Formula, Space group, System, Theory, Remark, Result, experimental value
MgSnZn2O4, C2/m, -, LDA, -, directionally averaged hole effective mass (harmonic mean) 0.865 m_e, -
K2OsI5Br, I4mm, -, PBEsol, -, average DOS within approximately ±0.2 eV of the Fermi level 0.584 states/eV per atom; spin polarization P close to the Fermi level -96.91 %; maximum local spin moment 1.388 μ_B, -
cubic BaFeO3, -, -, HSE06, -, net spin moment 0.80 μB/atom, "saturation moment per atom = 0.7 μB (cubic perovskite, powder, in a saturating field, magnetisation)"
h-MgO, P63/mmc, -, PBE, -, E_f -2.69 eV atom⁻¹, MgO (Fm-3m): formation enthalpy = -601 kJ/mol (298 K)
Al2PAs, R3m, +2% biaxial strain in the (0001) plane, MACE-MPA-0 (machine-learned potential), -, average volume per atom 22.5 A^3/atom, -
Nb2W3S5Se5, Cm, -, PBE+D3(BJ), -, avg. NN distance at the Nb site (6 neighbors) 2.500 Å, -
SrMg2Bi2, P-3m1, -, LAK, -, average volume per atom 33.5 A^3/atom, -
intermetallic Al3In, I4/mmm, -, PET-OMat-S (machine-learned potential), -, average volume per atom 19.3 A^3/atom, -
CuAu-ordered InGaP2, P-4m2, -, HSE06, -, computed smallest direct gap 1.869 eV, "InGaP2 (alloy, F-43m): band gap = 1.9 eV (295 K)"
Cr2O3S3, Cmm2, on the lattice of Mo2O3S3, PBE+D3(BJ), doubtful, average nearest-neighbor distance ⟨dNN⟩ 1.862 Å; mean first-shell distance ⟨R⟩ for the Cr site 1.913 Å, -
WSeTe, -, "sheet, +2% biaxial strain in its plane", WC, -, computed smallest direct gap 1.136 eV, -
ZrSi2O6, C222, at 3 GPa, B3LYP, -, computed band gap 7.02 eV, -